Computed values

[HSE06] Na2Sn2Se3 (I213): calculated bandgap = 1.27 eV
[r2SCAN] monoclinic MgNaO6WY (P21, monoclinic): calculated bandgap = 4.00 eV
[HSE06] orthorhombic AlH5Sr (Pbcm, orthorhombic): calculated bandgap = 3.85 eV
[HSE06] rhombohedral BRbS2 (R-3c, rhombohedral): calculated bandgap = 3.86 eV
[GW (G0W0@r2SCAN)] orthorhombic MoN4Sr3 (Pbca, orthorhombic): calculated bandgap = 3.61 eV
[HSE06] tetragonal KO3 (I4/mcm, tetragonal): calculated bandgap = 3.36 eV
[HSE06] monoclinic C2H6TeI2 (C2/c, monoclinic): calculated bandgap = 2.56 eV
[HSEsol] monoclinic Rb2SiTe4 (P21/c, monoclinic): calculated bandgap = 2.36 eV
[HSE06 with spin-orbit coupling] RbAgHfTe3 (P21/m): calculated bandgap = 0.58 eV
[HSE06] tetragonal BaBiKO4 (P4/nmm, tetragonal): calculated bandgap = 2.37 eV
[HSE06] Al(OH)3 (P212121): calculated bandgap = 7.98 eV
[evGW0] tetragonal Li2Se4SnSr (I-42m, tetragonal): calculated bandgap = 3.48 eV
[HSE06] orthorhombic O7TcY3 (Amm2, orthorhombic): calculated bandgap = 1.91 eV
[r2SCAN] rhombohedral BBe2FO3 (R-3c, rhombohedral): calculated bandgap = 6.87 eV
[HSE06] zincblende AlP (F-43m, cubic): calculated bandgap = 2.28 eV; vs observed: band gap 2.45 eV (300 K, indirect)
[HSE06] La2MgGeO6 (R-3): calculated bandgap = 6.00 eV
[r2SCAN+U] monoclinic MnO3Rb3 (P21/c, monoclinic): calculated bandgap = 2.07 eV
[HSE06] Ba2O(OH)2 (C2/m): calculated bandgap = 4.36 eV
[G0W0 with spin-orbit coupling] Tl2Hg3Te4 (C2/c): calculated bandgap = 1.28 eV; vs observed: optical gap 0.9 eV (at an unstated temperature)
[r2SCAN] orthorhombic CrCs2Se3 (Cmcm, orthorhombic): calculated bandgap = 0.00 eV
[HSE06] Sr2IrO5 (Pnma): calculated bandgap = 1.94 eV
[r2SCAN+U] α-CoO6V2 (C2/m, monoclinic): calculated bandgap = 2.38 eV
[HSE06] orthorhombic Ca3Ge3Ni2 (Cmcm, orthorhombic): calculated bandgap = 0.00 eV
[GW (G0W0@HSE06)] pyrochlore Ca2O7Ta2: calculated bandgap = 4.94 eV
[HSE06] clinokurchatovite (B2CaMgO5): calculated bandgap = 7.36 eV
[HSE06] triclinic Ba3O6Sb2 (P-1, triclinic): calculated bandgap = 3.78 eV
[HSE06] orthorhombic FeNiO5P (Pnma, orthorhombic): calculated bandgap = 3.54 eV
[HSE06] monoclinic Bi2CaO4 (C2/m, monoclinic): calculated bandgap = 2.87 eV
[HSE06] Ag4(SO4)Te (P213): calculated bandgap = 1.82 eV
[HSE06] triclinic Mn3O6Pa (P1, triclinic): calculated bandgap = 2.40 eV
[HSE06] triclinic AlGa3O6 (P-1, triclinic): calculated bandgap = 4.63 eV; vs observed: Al0.5Ga1.5O3 (alloy, monoclinic beta, C2/m): band gap 5.15 eV (film, XPS energy loss onset)
[HSE06] monoclinic As3Be2Ge2P (C2, monoclinic): calculated bandgap = 1.33 eV